First-principles data

With DFT-r2SCAN, we obtain for Y6TeS12 [R-3, no. 148] a heat of formation of -1.9 eV/atom.

Calculations on ZrRuTe [F-43m] (+2.4% uniaxial strain along [111], other dimensions held) with DFT (LDA) yield a strain energy per atom of 8.473 meV atom⁻¹ and a uniaxial tensile stress (negative in compression) of 5.585 GPa.

With DFT (LDA), we obtain for intermetallic Au4Mg3In5 [P-43m, no. 215] a heat of formation of -0.4 eV/atom.

Calculations on the titanium tantalum aluminum carbide TiTaAlC [P-3m1, no. 164] with DFT-PBEsol yield an average DOS within approximately ±0.2 eV of the Fermi level of 0.273 states/eV per atom and a relative energy E_rel (reference: P63mc structure) of 32.97 meV atom⁻¹.

Calculations on the cesium gold calcium telluride CsAuCaTe2 [Cmme, no. 67] with MACE-MPA-0 (machine-learned potential) yield a heat of formation of -1.0 eV/atom.

With SevenNet-l3i5 (machine-learned potential), we obtain for famatinite Cu3SbS4 [I-42m, no. 121] (+2% [100] uniaxial strain, lateral dimensions fixed) a strain energy per atom of 2.019 meV atom⁻¹ and a uniaxial tensile stress (negative in compression) of 1.621 GPa.

With HSEsol, we obtain for MgAlSiN3 [P2_1, no. 4] a conduction-band effective mass of 0.35 m₀.

Calculations on zinc-blende GaN [F-43m] (+1% biaxial strain in the (110) plane) with DFT-PBEsol (remark: without LO-TO splitting) yield a highest optical phonon frequency at Γ of 529 cm⁻¹. Experimentally, unstrained GaN (F-43m) has a highest zone-centre phonon of 552 cm⁻¹.

Calculations on K2PdS3 [C2/m] with SevenNet-l3i5 (machine-learned potential) yield a θD from the mean sound velocity of 218.9 K.

With PET-OMAD-S (machine-learned potential), we obtain for MgZn3S2Te2 [R3m, no. 160] a G_Hill of 19.74 GPa, an E_Hill of 52.67 GPa, an elastic constant C11 of 85.00 GPa, an elastic constant C12 of 35.87 GPa, an elastic constant C13 of 32.11 GPa and an elastic constant C33 of 107.2 GPa.

With DFT (LDA), we obtain for intermetallic NiRu3Cu8 [P-3m1, no. 164] an average DOS within approximately ±0.4 eV of the Fermi level of 0.745 states/eV per atom.

Calculations on the magnesium aluminum gallium oxide MgAlGaO4 [Imma, no. 74] with B1WC yield a mean atomic volume of 10 A^3/atom.

With DFT-r2SCAN, we obtain for the calcium rhodium silicide CaRhSi5 [P4/mmm, no. 123] a mean atomic volume of 17 A^3/atom.

Calculations on the potassium thallium indium bromide KTl2InBr4 [P2/m, no. 10] (-0.8% isotropic strain within the (100) plane) with DFT-PBEsol yield a lowest ω_opt(Γ) (< 0 if imaginary) of 19.19 cm⁻¹, a direction-averaged optical dielectric constant of 4.901 and a polarization-averaged long-wavelength refractive index of 2.214.

Calculations on YCo2SiAs [Fmm2, no. 42] with optB86b-vdW yield an average DOS within approximately ±0.4 eV of the Fermi level of 0.650 states/eV per atom, a spin polarization near EF of 12.66 % and a largest on-site spin moment of 0.539 Bohr magnetons.

With r2SCAN+D3(BJ), we obtain for InGaSe2I2 [Cm, no. 8] (+0.75% isotropic strain within the (010) plane) (remark: without LO-TO splitting) a highest optical phonon frequency at Γ of 262 cm⁻¹.